Calculated properties

According to r²SCAN+DMFT at 600 K with a fixed double counting, rhombohedral Co₃FeGe (space group R3̄m, #166) (double counting: fixed, bands: r2scan, kelvin: 600) has a relative change in resistivity for a tenfold reduction in the assumed scattering rate of 8 %, a paramagnetic PF (DMFT, 600 K) of 3.3 μW/(cm K²) and a κel (DMFT, PM phase, T = 600 K) of 10.2 W m-1 K-1.
At the r²SCAN+rVV10 level, ZnO (space group F-43m) shows a bulk modulus B of 154 GPa. In experiments on ZnO (P63mc), the bulk modulus is 143 GPa.
At the DFT-r2SCAN level, trigonal Hf₆CN₂(0001) (space group P3̄1m, #162) shows a surface energy γ of 2.10 J m-2.
At the the Bethe-Salpeter equation for an X-ray absorption spectrum (on r²SCAN's bands) level, triclinic W₂Ca₂SrBa₃O₁₂ (space group P1, #1) (remark: at one of O's 12 sites) shows a BSE absorption cross-section at the first O K-edge peak of 1.64 Mb.
According to DFT-r2SCAN, hexagonal CrN₂ (space group P6₃/mmc, #194) has a rigidity modulus of 250 GPa and an E-modulus of 604 GPa.
According to Boltzmann equation in r²SCAN, Sr3In2P4 (space group Pnnm) has a proportion of κL due to wave-like phonon tunnelling at 300 K (Boltzmann equation, r2SCAN) of 4.53 %, a lattice thermal conductivity anisotropy ratio κ_max/κ_min at 300 K (BTE, r2SCAN) of 2.32, a smallest principal value of the lattice thermal conductivity tensor at 300 K calculated with the r²SCAN functional of 1.95 W m-1 K-1, an average relative linewidth ⟨Γ/ω⟩ at 300 K from the r2SCAN phonon Boltzmann equation of 1.70 % and a mean κ_lat at T = 300 K obtained by solving the phonon Boltzmann equation with r2SCAN force constants of 2.81 W m-1 K-1.
According to DFT-r2SCAN, NdNiRu (space group Imma) has an E_f of -0.24 eV/atom.
At the r²SCAN+rVV10 level, monoclinic HgAg₂GeTeS₃(001) (space group Cm, #8) (remark: may be polar) shows a surface energy γ of 0.88 J m-2.
At the HSEsol level, tetragonal GaZn₂CuTe₄ (space group I4̄2m, #121) shows an E_f of -0.49 eV/atom.
According to isotropic Eliashberg theory in r²SCAN, tetragonal Ti₆CN₂ (space group P4₂/mnm, #136) has a r2SCAN superconducting transition temperature from isotropic Eliashberg theory including any spin-orbit correction of 0.0 K.
According to DFT-r2SCAN, rhombohedral Al₂Ca₃O₆ (space group R3̄, #148) has a net magnetic moment μ of 0.00 μB/atom.
At the DFT-r2SCAN level, rhombohedral RuNb₄(011̄2) (space group R3̄m, #166) shows a surface energy γ of 2.62 J m-2.
At the DFT-r2SCAN level, KTa3O8 (space group P21/c) shows a rigidity modulus of 52 GPa and an E-modulus of 133 GPa.
According to DFT-r2SCAN, Sc7Rh2Se2 (space group Imm2) has an E_f of -1.09 eV/atom.
At the DFT-HSE06 level, rhombohedral ZrMgO₃ (space group R3̄, #148) shows an ε(0) of 15.1.
According to Boltzmann equation in r²SCAN, orthorhombic InYS₃ (space group Pnma, #62) (temperature: 300) has a mean κ_lat at T = 300 K obtained by solving the phonon Boltzmann equation with r2SCAN force constants of 1.63 W m-1 K-1, a smallest principal value of the lattice thermal conductivity tensor at 300 K calculated with the r²SCAN functional of 1.09 W m-1 K-1, a κph anisotropy (most conductive over least conductive direction) at T = 300 K in r2SCAN of 2.45, a mode-averaged phonon linewidth normalized by frequency at 300 K with the r2SCAN meta-GGA of 3.8 % and a proportion of κL due to wave-like phonon tunnelling at 300 K (Boltzmann equation, r2SCAN) of 20.32 %.
At the DFT-r2SCAN level, tetragonal Cu₈As (space group I4/mmm, #139) shows an E_f of 0.03 eV/atom.
At the r²SCAN+U level, BaAg2MnV2O8 (space group P-3) shows a theoretical density of 5.43 g/cc and a decomposition energy ΔEd (compound minus competing phases) of 8 meV per atom.
At the DFT-r2SCAN level, monoclinic Sc₅AsS₅ (space group C2/m, #12) shows a volume of 19.7 Å^3/atom.
According to DFT-r2SCAN, rhombohedral CaTiB₂O₆ (space group R3̄, #148) has a bulk modulus B of 132 GPa.
According to DFT-r2SCAN, KCuThS3 (space group Cmcm) has a calculated Eg of 2.25 eV. In the lab, KCuThS3 (Cmcm) shows an optical gap of 2.95 eV (at an unstated temperature, by optical spectroscopy).
According to r²SCAN+rVV10, orthorhombic NbTa₃B(101) (space group Cmcm, #63) has a surface energy γ of 3.07 J m-2.
According to DFT-r2SCAN, rhombohedral BiHoO₃ (space group R3c, #161) has a bulk modulus B of 53 GPa.
At the HSEsol level, LaAgF4 (space group P4/mmm) shows a calculated Eg of 4.72 eV.
At the strained cells' stresses (r²SCAN+rVV10) level, orthorhombic TaBiO₄ (space group Pnna, #52) shows a longitudinal modulus used as AMSET input of 174 GPa.
According to DFT-r2SCAN, hexagonal In₃Co₂Zr₃(101̄0) (space group P6̄2m, #189) has an E_vac − EF of 4.11 eV.
According to DFT-r2SCAN, tetragonal MoLa₂O₆ (space group I4₁/acd, #142) has an aa component of the lattice thermal conductivity tensor at 300 K (BTE with r2SCAN force constants) of 3.44 W m-1 K-1, a phonon thermal conductivity along b at 300 K from r²SCAN Boltzmann transport calculations of 3.44 W m-1 K-1, a c-axis κ_lat at 300 K from first-principles Boltzmann transport (r²SCAN) of 2.41 W m-1 K-1, a κ-weighted median phonon MFP (r2SCAN, BTE, 300 K) of 10.9 nm, a r2SCAN-BTE orientationally averaged lattice thermal conductivity at 300 K in the isotopically pure limit of 3.12 W m-1 K-1 and a Γ_4ph/Γ_total of heat-carrying phonons at 300 K (r2SCAN, BTE) of 6.7 %.
At the r²SCAN with the coupling to phonons level, Ca2NiPd2 (space group Cmce) shows a Sommerfeld constant γ from r2SCAN of 5.18 mJ/(mol K²).
According to DFT-r2SCAN, orthorhombic Sn₃Hg₃Th₂(112) (space group Pmmm, #47) has an E_vac − EF of 3.90 eV.
At the Boltzmann equation in r²SCAN level, β-Lu₂Si₂O₇ shows a proportion of κL due to wave-like phonon tunnelling at 300 K (Boltzmann equation, r2SCAN) of 2.41 %, a lattice thermal conductivity anisotropy ratio κ_max/κ_min at 300 K (BTE, r2SCAN) of 1.58, a r2SCAN BTE phonon thermal conductivity κph in the direction of poorest heat conduction at 300 K of 7.20 W m-1 K-1, an average relative linewidth ⟨Γ/ω⟩ at 300 K from the r2SCAN phonon Boltzmann equation of 1.64 %, a mean κ_lat at T = 300 K obtained by solving the phonon Boltzmann equation with r2SCAN force constants of 9.29 W m-1 K-1 and an average lattice thermal conductivity at 300 K for a grain size of 20 nm (r2SCAN) of 3.21 W m-1 K-1. Experiment gives Lu2Si2O7 (C2/m) a thermal conductivity of 4.4 W/(m K) (295 K).
At the r²SCANh level, monoclinic Cu₂Ba₂O₃ (space group C2/m, #12) shows an E_f of -1.86 eV/atom.
According to DFT-HSE06, cubic ZrBa₆O₈ (space group Fm3̄m, #225) has a volume of 20.7 Å^3/atom.